Volume: calculated and measured

C3H8AgN5S3 (C2/c). Calculations give 11.78 Å³/atom with r2SCAN+rVV10. In the lab it is 12.08 Å³/atom (100 K, diffraction).

PbCu(SO4)(OH)2 (P21/m). Calculations give 11.12 Å³/atom with r2SCAN+rVV10 and 11.12 Å³/atom with r2SCAN+U+rVV10. Measurements give 11.35 Å³/atom (diffraction).

TbCd (Pm-3m). Calculations give 26.11 Å³/atom with r2SCAN meta-GGA. Measurements give 26.03 Å³/atom (diffraction).

Sr4OI6 (P63mc). Calculations give 34.78 Å³/atom with r2SCAN+rVV10. Measurements give 35.77 Å³/atom (150 K, diffraction).

D019 Fe3Ge (P63/mmc). Calculations give 12.04 Å³/atom with DFT (PBE), 12.26 Å³/atom with r2SCAN meta-GGA and 11.48 Å³/atom with DFT (PBEsol). Experiment gives 12.21 Å³/atom (diffraction).

omeiite (OsAs2) (Pnnm). Calculations give 16.87 Å³/atom with DFT (PBEsol), 17.42 Å³/atom with DFT (PBE) and 16.63 Å³/atom with DFT-LDA. Measurements give 16.82 Å³/atom (diffraction) and 16.66 Å³/atom (298 K, diffraction).

SrHCl (P4/nmm). Calculations give 19.58 Å³/atom with r2SCAN meta-GGA, 18.85 Å³/atom with DFT (PBEsol) and 17.96 Å³/atom with DFT-LDA. Measurements give 19.55 Å³/atom (diffraction) and 19.50 Å³/atom (diffraction).

UVO5 (Pbcm). Calculations give 13.02 Å³/atom with r2SCAN+rVV10 and 13.19 Å³/atom with r2SCAN+U. In the lab it is 13.01 Å³/atom (diffraction).